Computed values

crystal & space group & system & expt. & method & computed band gap [eV] \\
\hline
CdGexSi1−xP2 (x = 0.75) & I-42d, #122 & random solid solution & - & HSE06 hybrid DFT & 1.9 \\
YTixMn1−xO3 (x = 0.5) & Pnma, #62 & random solid solution & - & HSE06 hybrid DFT & 1.1 \\
(AlxCo1−x)2O3 (x = 0.875) & R-3c, #167 & random solid solution & - & HSE06 hybrid DFT & 4.6 \\
intermetallic Ba2Ir & C2/m, #12 & - & - & r2SCAN+rVV10 & 0.0 \\
MgSixGe1−xP2 (x = 0.625) & I-42d, #122 & random solid solution & - & HSE06 hybrid DFT & 2.0 \\
scandium telluride Sc9Te2 & Cmc21, #36 & - & - & r2SCAN meta-GGA & 0.0 \\
BaSr(O2)2 & C2/m & - & - & r2SCAN meta-GGA & 3.5 \\
ZnxMg1−xV2O4 (x = 0.5) & I41/a, #88 & random solid solution & - & HSE06 hybrid DFT & 2.8 \\
titanium cobalt boride TiCoB3 & Cmcm, #63 & - & - & r2SCAN meta-GGA & 0.0 \\
Sc7 Si2 Te2 & Imm2, #44 & - & - & r2SCAN meta-GGA & 0.0 \\
LaSc0.75Pd0.25O3 & Pnma & random alloy & - & HSE06 hybrid DFT & 1.7 \\
GexZn1−xSe (x = 0.938) & Pnma, #62 & random solid solution & - & HSE06 hybrid DFT & 1.5 \\
Cu2Zn0.083Mg0.917SiSe4 & Pmn21, #31 & random solid solution & - & HSE06 hybrid DFT & 2.0 \\
CoNbTe2 & Cmce & - & - & r2SCAN+rVV10 & 0.0 \\
cubic HgTe & F-43m, #216 & - & band gap = 0 eV (a semimetal, at an unstated temperature) & r2SCAN+rVV10 & 0.0 \\
(VxRh1−x)2O3 (x = 0.75) & C2/c, #15 & random solid solution & - & HSE06 hybrid DFT & 2.3 \\
Ni0.667Co2.333V2O8 & Cmce, #64 & random solid solution & - & HSE06 hybrid DFT & 3.3 \\
GaxFe1−xP (x = 0.938) & F-43m, #216 & random solid solution & - & HSE06 hybrid DFT & 1.6 \\
(GaxAl1−x)2Se3 (x = 0.875) & Cc, #9 & random solid solution & - & HSE06 hybrid DFT & 2.2 \\
MgW0.75Mo0.25O4 & P2/c & random alloy & - & HSE06 hybrid DFT & 4.3 \\
Ag2 F8 Sb1 & C2/m, #12 & - & - & r2SCAN+rVV10 & 0.0 \\
lithium tantalum niobium oxide Li2TaNbO6 & P4mm, #99 & - & - & r2SCAN meta-GGA & 2.5 \\
Cu2CdSn0.25Ge0.75Se4 & I-42m, #121 & random solid solution & - & HSE06 hybrid DFT & 0.8 \\
Ca0.75Cr0.25O & Fm-3m & random alloy & - & HSE06 hybrid DFT & 2.6 \\